Computed values

wurtsalt ZnZrN2 (No. 156), at 5 GPa
functional: WC
V/N: 11.7 Å3/atom

CaAuF5 (No. 2)
functional: r2SCAN
static dielectric constant ε0: 6.4

Ba2SrMn2O8 (R-3m)
functional: r2SCAN
maximum spin magnetic moment on a single atom: 1.538 μ_B

Cs6OTe2 (Fm-3m)
functional: evGW0@PBEsol
calculated bandgap energy: 2.97 eV

ZnMg2 (No. 140)
functional: vdW-DF-cx
remark: without LO-TO splitting
ω_max(Γ): 292 1/cm

Li2GaAlO4 (No. 82)
functional: HSEsol
lowest ω_opt(Γ) (< 0 if imaginary): 260.6 1/cm

SrBaNI (No. 164)
functional: vdW-DF-cx
remark: doubtful
harmonic average of the effective mass of holes over crystal directions: 3.734 m_0

chalcopyrite CdSnAs2 (I-42d)
functional: HSE06
calculated bandgap energy: 0.23 eV
experiment: band gap 0.26 eV (chalcopyrite)

Nb2CoIr3 (R-3m)
functional: LDA
DOS within ~0.2 eV of EF: 1.366 states/eV per atom
maximum spin magnetic moment on a single atom: 0.000 μ_B

Cs2HfI6 (cesium hafnium iodide) (No. 225)
functional: PBEsol
V/N: 42.5 Å3/atom
experiment: volume 43.46 Å³/atom (diffraction)

ZrTa3Zn2 (No. 42)
functional: PBEsol
electrical resistivity at 300 K: 70.3 μΩ·cm

La3Zn3Si2Ge (No. 155)
functional: r2SCAN
ΔEf: -0.74 eV/atom

PdAu2In (No. 216)
functional: PET-OMAD-S (machine-learned potential)
lowest ω_opt(Γ) (< 0 if imaginary): 95.78 1/cm

Ir6Zn3Al2Ga (Immm), +3.6% shear strain between [001] and [010]
functional: LDA
DOS within ~0.4 eV of EF: 0.316 states/eV per atom

Bi2O2Se (bismuth oxyselenide) (No. 139), (110)-plane biaxial strain: -3%
functional: B1WC
calculated bandgap energy: 1.11 eV

BaAg2Si2 (I4/mmm), on the lattice of BaAg2Ge2
functional: rev-vdW-DF2
remark: without LO-TO splitting
ω_max(Γ): 296 1/cm